Task: estimate the r²SCAN result for Cs2Hg2S3 [C2/m].
Answer: calculated Eg (direct) 0.911 eV

Task: estimate the HSE06+D3(BJ) result for monoclinic C₆H₄Br₂O₂Se [Pc, no. 7].
Answer: calculated Eg (direct) 4.114 eV

Task: estimate the r²SCAN result for tetragonal SnZrS₄ [P4̄m2, no. 115] (-3% strain along [001], no Poisson relaxation).
Answer: calculated Eg (direct) 1.312 eV

Task: estimate the HISS result for tetragonal PbTiO3 [P4mm] (+2.25% shear strain between [110] and [001]).
Answer: calculated Eg (direct) 4.474 eV and hole eff. mass (directional harmonic avg.) 0.546 m0

Q: What does r2SCAN-L give for tetragonal CsSiN [P4/nmm, no. 129]?
A: The calculated Eg (direct) is 2.794 eV.

Q: What does r2SCAN+D3(BJ) give for orthorhombic SnZrTe₄ [Cmc2₁, no. 36] ([010] axis strained uniaxially by +1.5%)?
A: The calculated Eg (direct) is 0.451 eV.

Task: estimate the HSE06 result for trigonal Pb₂SrAs₂ [P3̄m1, no. 164].
Answer: calculated Eg (direct) 0.845 eV

Q: What does CAM-B3LYP give for tetragonal InTl₂Br₄Cl [I4mm, no. 107] (in the Cs₂InBr₄Cl lattice)?
A: The calculated Eg (direct) is 6.741 eV.

Task: estimate the HSE06+D3(BJ) result for C2N2O [Pbca].
Answer: calculated Eg (direct) 6.770 eV and hole eff. mass (directional harmonic avg.) 2.289 m0

Q: What does HSE06+D3(BJ) give for monoclinic C₁₀H₁₂N₂ [P2₁/c, no. 14] (at 1.5 GPa)?
A: The calculated Eg (direct) is 4.880 eV and the hole eff. mass (directional harmonic avg.) is 1.532 m0.

Task: estimate the PBEsol result for rhombohedral HfCdF₆ [R3̄, no. 148].
Answer: calculated Eg (direct) 6.165 eV

Task: estimate the LC-ωPBE result for tetragonal Cu₂ScLuO₂Se₂ [P4mm, no. 99] (at 10 GPa).
Answer: calculated Eg (direct) 7.574 eV

Task: estimate the GW (G0W0@PBE) result for wurtzite CdTe [P6₃mc, no. 186].
Answer: calculated Eg (direct) 1.447 eV
In the lab, CdTe (P63mc) shows a band gap of 1.47 eV (film, UV-Vis absorption).

Task: estimate the LDA result for W3MoSe8 [P-6m2].
Answer: calculated Eg (direct) 1.220 eV

Task: estimate the PBEsol+D3(BJ) result for tetragonal CBrN [P4/nmm, no. 129] (at 1.5 GPa).
Answer: calculated Eg (direct) 5.167 eV

Q: What does HSEsol give for monoclinic InCd₂AgSe₄ [Cm, no. 8] (in the AgCd₂GaSe₄ lattice)?
A: The calculated Eg (direct) is 0.681 eV.

Q: What does WC give for Cs2NaBiBr6 [Fm-3m]?
A: The calculated Eg (direct) is 3.179 eV.

Task: estimate the B3LYP result for Pb2STe [Amm2].
Answer: calculated Eg (direct) 1.542 eV

Task: estimate the r²SCAN result for monoclinic ordered Sn₂CdS₁.₅Te₁.₅ [Pm, no. 6] (remark: doubtful: the gap is so narrow that the bands may be crossed or inverted).
Answer: calculated Eg (direct) 0.160 eV

Q: What does LMBJ give for B-V₂O₅?
A: The calculated Eg (direct) is 2.231 eV.
When V2O5 (Pmmn) is measured, the smallest direct gap is 2.3 eV (powder, diffuse reflectance).

Task: estimate the HSEsol result for monoclinic Lu₅InN₆ [C2/m, no. 12] (in the LaLu₅N₆ lattice).
Answer: calculated Eg (direct) 2.542 eV

Task: estimate the HSE06 result for rhombohedral ordered In₀.₂₅Sc₀.₇₅N [R3m, no. 160] ((0001) in-plane biaxial strain of +2.4%).
Answer: calculated Eg (direct) 2.741 eV

Task: estimate the PBE0 result for tetragonal Hf₃SnPb₂O₉ [P4/mmm, no. 123].
Answer: calculated Eg (direct) 3.848 eV

Task: estimate the HSE06 result for orthorhombic AlYGeO₅ [Pbam, no. 55] (+2.25% shear deformation between [100] and [001]).
Answer: calculated Eg (direct) 5.910 eV

Task: estimate the HSE06@PBE result for HgCdS2 [R3m].
Answer: calculated Eg (direct) 1.078 eV

Q: What does GW (G0W0@HSE06) give for orthorhombic ordered In₀.₇₅Ga₀.₂₅P₀.₇₅As₀.₂₅ [Amm2, no. 38]?
A: The calculated Eg (direct) is 1.165 eV.

Q: What does AM05 give for Li4SiGeS6 [P1]?
A: The calculated Eg (direct) is 2.554 eV.

Task: estimate the TPSS result for rhombohedral AgSc₅SeS₇ [R3m, no. 160].
Answer: calculated Eg (direct) 1.532 eV

Task: estimate the MS2 result for monoclinic Al₄CdSbAs₃Se [Pm, no. 6] ((100) in-plane biaxial strain of +0.75%).
Answer: calculated Eg (direct) 1.351 eV

Task: estimate the SCAN result for C4H10 [P21/c] (-2.4% biaxial strain in the (001) plane).
Answer: calculated Eg (direct) 7.522 eV

Task: estimate the r²SCAN result for beta′-MoO₃ [P2₁/c, no. 14] (at 1.5 GPa).
Answer: calculated Eg (direct) 2.089 eV
In the lab, MoO3 (orthorhombic alpha-MoO3, Pnma) shows a smallest direct gap of 3.2 eV (nanostructure, diffuse reflectance spectroscopy).

Q: What does HSE06 give for monoclinic Zn₂BeTe₂Se [Cm, no. 8]?
A: The calculated Eg (direct) is 2.357 eV.